First-principles data

According to DFT-LDA, ZrGe2O6 [P-31m] has an atomic volume of 10.2 Å^3/atom. According to PET-MAD-S 1.6 (machine-learned potential), MgCdHg₃S₅ [R3m, rhombohedral] (-4.5% biaxial strain in the (10-10) plane) has an atomic volume of 24.2 Å^3/atom. According to r2SCAN meta-GGA, NiSiP₂ [P4̄m2, tetragonal] has an atomic volume of 16.7 Å^3/atom. At the MS-PBEl level, RhCu [Pm3̄m, cubic] shows an atomic volume of 12.7 Å^3/atom. At the AM05 level, K₂ZnSe₂ [Ibam, orthorhombic] shows an atomic volume of 29.6 Å^3/atom. At the optPBE-vdW level, La₂AsSe [P4/mmm, tetragonal] shows an atomic volume of 29.3 Å^3/atom. At the DFT-LDA level, InAlP2 [P-4m2] shows an atomic volume of 22.2 Å^3/atom. At the r2SCAN meta-GGA level, Ba₂Mg₃Al [R3̄m, rhombohedral] shows an atomic volume of 31.6 Å^3/atom. As measured, Ba2Mg3Al (P63/mmc) has a volume of 29.41 Å³/atom (293 K, diffraction). At the SevenNet-0+D3(BJ) (machine-learned potential) level, BaSnSeO₆ [P312, trigonal] shows an atomic volume of 15.2 Å^3/atom. At the r²SCAN+SOC level, MgCu₄Zn [F4̄3m, cubic] shows an atomic volume of 13.4 Å^3/atom. At the PET-MAD-S 1.6 (machine-learned potential) level, AlB2-type NbB₂ [P6/mmm, hexagonal] shows an atomic volume of 9.3 Å^3/atom. According to DFT-LDA, YTi2N3 [I4/mmm] (at 1.5 GPa) has an atomic volume of 10.7 Å^3/atom. At the r2SCAN meta-GGA level, K₄GaBr₅ [I4, tetragonal] (+1% biaxial strain in the (001) plane) shows an atomic volume of 35.9 Å^3/atom. According to r2SCAN meta-GGA, Ag₅PdSn₂ [I4/mmm, tetragonal] has an atomic volume of 18.3 Å^3/atom. At the r²SCAN+D3(BJ)-ATM level, BiNbO₄ [I4₁/a, tetragonal] shows an atomic volume of 13.3 Å^3/atom. Measurements on BiNbO4 (P-1) find a volume of 13.55 Å³/atom (diffraction). At the DFT (PBEsol) level, Ba2CdC3N6 [C2/m] shows an atomic volume of 17.2 Å^3/atom.